Calculated properties

r²SCAN run on hexagonal TlNi2Se3 (space group No. 187) finished: density = 7.84 g/cm³, energy above competing phases = 68 meV/atom, cohesive energy = 3.50 eV/atom, states at Fermi level = 0.42 per eV per atom
r²SCAN fit to orders, Monte Carlo run on cubic Cs4CaCr3I12 (space group No. 204), transition: Curie finished: Curie temperature by the fit to orders = 350 K
GGA-PBE run on trigonal SrTc2O8 (space group No. 164) finished: formation energy = -1.88 eV per atom
r²SCAN run on trigonal Na2NiC2 (space group No. 164) finished: formation energy = 0.07 eV per atom
GGA-PBE run on C15 LuNi2 finished: density = 10.93 g/cm³, cohesive energy = 5.05 eV/atom, states at Fermi level = 0.62 per eV per atom
HSE run on monoclinic NaCu2InI6 (space group No. 12) finished: computed band gap = 0.36 eV
rev-vdW-DF2 run on orthorhombic cesium strontium iodide (space group No. 63) finished: magnetic moment = 0.00 μB per atom
r²SCAN run on Li2ZnTiO4 (space group P21) finished: formation energy = -2.53 eV per atom
r²SCAN+U run on rhombohedral Na2Fe11O17 (space group No. 166) finished: magnetic moment = 0.00 μB per atom
HSE run on orthorhombic Cs3Ca2MgBi3 (space group No. 59) finished: computed least direct gap = 1.42 eV
r²SCAN run on trigonal Re5Co3H (space group No. 156) finished: largest atomic moment = 1.15 μB, magnetisation = 0.00 T, size of the spin polarisation at Fermi level = 0.0 %, lead of parallel spins over the best other order = -3 meV per magnetic atom
r²SCAN run on trigonal AcMgAgP2 (space group No. 156) finished: formation energy = -1.01 eV per atom
the Bethe-Salpeter equation (on r²SCAN's bands) run on vacancy-ordered double perovskite cesium hexabromoplatinate, gap: HSE06 finished: binding energy of the lowest singlet exciton by the Bethe-Salpeter equation = 1.023 eV, height of the first bright exciton above the lowest singlet = 850 meV, total oscillator strength of the first bright exciton = 0.08 per nm³, best-polarised oscillator strength of the first bright exciton = 0.1 per nm³, height of the lowest singlet exciton above the lowest triplet = 291.9 meV
r²SCAN+rVV10 run on monoclinic Mg3MnTe4 (space group No. 6) finished: bulk modulus = 24 GPa
r²SCAN run on tetragonal manganese bismuth (space group No. 123) finished: computed band gap = 0.00 eV; vs experimental value: MnBi (low-temperature phase, NiAs type, P63/mmc): band gap 0 eV (metallic, no gap)
evGW0 from r²SCAN run on wurtzite gallium phosphide finished: least direct gap by evGW0 = 2.42 eV; vs experimental value: GaP (P63mc): band gap 2.19 eV (nanostructure, film, 10 K, photoluminescence excitation)
r²SCAN run on cubic Fe2MoAl (space group No. 225) finished: volume = 13.0 Å³ per atom
r²SCAN+U+rVV10 run on orthorhombic CoIBr (space group No. 24) finished: formation energy = -0.45 eV per atom
r²SCAN+rVV10 run on rhombohedral PbBi2S4 (space group No. 166) finished: magnetic moment = 0.00 μB per atom
r²SCAN run on orthorhombic CaIr3Ge2 (space group No. 74) finished: magnetic moment = 0.00 μB per atom
r²SCAN+U run on orthorhombic nickel manganite (space group No. 36) finished: density = 5.75 g/cm³, energy above competing phases = 80 meV/atom
r²SCAN run on BaLa2CoS5 (space group I4/mcm) finished: magnetic moment = 0.00 μB per atom
optB86b-vdW run on SnO (space group Pca21) finished: volume = 19.2 Å³ per atom; vs experimental value: SnO (P4/nmm): volume 17.46 Å³/atom (diffraction)
r²SCAN+rVV10 run on monoclinic SrLuO(PO4) (space group No. 15) finished: density = 5.62 g/cm³, energy above competing phases = 132 meV/atom, cohesive energy = 6.30 eV/atom